TiPdGe (P-62m)
functional: rev-vdW-DF2
volume: 15.8 Å³ per atom
measured: volume 15.52 Å³/atom (293 K, diffraction)

C<sub>3</sub>NNbTi<sub>3</sub> (Amm2)
functional: GFN1-xTB (tight binding)
volume: 9.2 Å³ per atom